According to revPBE, the (11-20) surface of MgHgS2 [R3m] (8.3 Å film) (remark: doubtful: it includes the strain energy of another functional's geometry) has a surface formation energy of 0.33 J m-2.
At the HSE06@PBE level, germanium [Cmcm] (remark: doubtful: the step to a band edge, which was taken from another method's bands, may not hold here) shows a computed direct band gap of 0.736 eV.
According to PET-OMat-S (machine-learned potential), cupric oxide [P4$_2$/mmc] has a cell volume per atom of 11.1 A^3/atom. In the lab, CuO (C2/c) shows a volume of 10.11 Å³/atom (diffraction).
According to PBEsol, neutral Va$_\text{C}$ in tin carbide [I$\bar{4}$m2] (under -1.5% of biaxial strain in the (001) plane, 32-atom cell) has a computed gap between the highest occupied and lowest unoccupied levels of 0.122 eV.
At the PBE+D3(BJ) level, neutral Va$_\text{Sn}$ in TiSnSe$_4$ [P$\bar{3}$m1] (24-atom cell) shows an electronic density of states near the Fermi level (within about 0.4 eV) of 0.591 states/eV per atom.
According to PBEsol, neutral Va$_\text{W}$ in WReO$_6$ [P4/mmm] (32-atom cell) (remark: doubtful) has an electronic density of states near the Fermi level (within about 0.4 eV) of 0.368 states/eV per atom.
At the PBE level, zinc-blende aluminum arsenide shows a cell volume per atom of 23.6 A^3/atom. As measured, AlAs (F-43m) has a volume of 22.67 Å³/atom (diffraction).
At the PBE level, the B2 CoFe (110) surface [Pm$\bar{3}$m] (11.9 Å film) shows a work function φ of 4.57 eV.